Task: estimate the DFT-r2SCAN result for ZnIrRh2MgY (Cm, #8).
Answer: shear elastic modulus 49 GPa and Young's modulus of elasticity 134 GPa

Task: estimate the DFT-r2SCAN result for Mg5Ta3N8 (R-3m).
Answer: shear elastic modulus 156.8 GPa and Young's modulus of elasticity 377 GPa

Q: What does r²SCAN+rVV10 give for Be2SbO3F (R3, #146)?
A: The shear elastic modulus is 44 GPa and the Young's modulus of elasticity is 115 GPa.

Task: estimate the DFT-r2SCAN result for Cr6Ti5HfGe6 (P-62m, #189).
Answer: shear elastic modulus 88 GPa and Young's modulus of elasticity 211 GPa

In experiments on B6P (R-3m), the Young's modulus is 454 GPa (polycrystal, nanoindentation). In experiments on B6P (R-3m), the shear modulus is 205 GPa (polycrystal, derived from nanoindentation modulus and X-ray bulk modulus).
Q: What does DFT-r2SCAN give for B6P (Cmcm, #63)?
A: The shear elastic modulus is 202 GPa and the Young's modulus of elasticity is 457 GPa.

Q: What does r²SCAN+rVV10 give for β-TlB3O5?
A: The shear elastic modulus is 18 GPa and the Young's modulus of elasticity is 47 GPa.

Q: What does DFT-r2SCAN give for FeCo2Pd2 (I4/mmm)?
A: The shear elastic modulus is 82 GPa and the Young's modulus of elasticity is 215 GPa.

Q: What does DFT-r2SCAN give for RbCuMnSe2 (I-4m2)?
A: The shear elastic modulus is 19 GPa and the Young's modulus of elasticity is 47 GPa.